Within DFT (PBEsol), zinc-blende silicon carbide is found to have a volume of 10.3 Å³ per atom. Experiment gives it a volume of 10.35 Å³/atom (diffraction).